formula & space group & case & functional & result & experiment \\
\hline
InCaICl2 & Cmc2_1 & - & GGA-PBEsol & directionally averaged hole effective mass (harmonic mean) 2.488 m₀; G_Hill 8.76 GPa; polycrystalline Young's modulus (Hill) 22.07 GPa; highest zone-center phonon frequency of the computed cell 230.7 cm-1; enthalpy of mixing ΔH_mix from the Cmcm end members CaInCl3 and CaInI3 1.693 meV per atom; polycrystalline Poisson's ratio ν (Hill average) 0.261 & - \\
SnSeTe & P3m1 & - & rVV10 & ρ_calc 6.151 g/cc; mean nearest-neighbour distance 2.970 Å; unit cell dimension a 4.265 Å; lattice constant c 5.574 Å; average Sn-site bond length (6 nearest neighbors) 2.989 Å & - \\
ScK2CsP2O8 & P-3m1 & +1.2% [11-20] uniaxial strain & r²SCAN & lowest optical-branch frequency at the BZ center (negative for an imaginary mode) 58.55 cm-1; mean electronic dielectric constant ε_∞ 2.849; n_∞ (orientational average) 1.688 & - \\
B2 GaCo & - & +1% [001] uniaxial strain & LAK & average volume per atom 12.0 Å³/atom & unstrained GaCo (Pm-3m): volume = 11.98 Å³/atom (diffraction) \\
In4BiNi & P4/mmm & - & GGA-PBEsol & c33 108.4 GPa; c44 6.11 GPa; polycrystalline Poisson's ratio ν (Hill average) 0.389; polycrystalline longitudinal elastic wave velocity v_l 3.104 km s⁻¹; polycrystalline transverse sound velocity 1.321 km s⁻¹; elastic Debye temperature θ_D 152.4 K & - \\
Ba2LuVO6 & Fm-3m & - & GGA-PBEsol & G_Hill 89.46 GPa; polycrystalline Young's modulus (Hill) 225.4 GPa; c11 294.7 GPa; c12 87.40 GPa; c44 81.08 GPa & - \\
TiGeO4 & I41/a & - & r²SCAN+D3(BJ)-ATM & highest zone-center phonon frequency of the computed cell 817.1 cm-1 & - \\
ZnLi2Br2Cl2 & Cmm2 & - & GGA-PBEsol & calculated bandgap energy 3.95 eV & - \\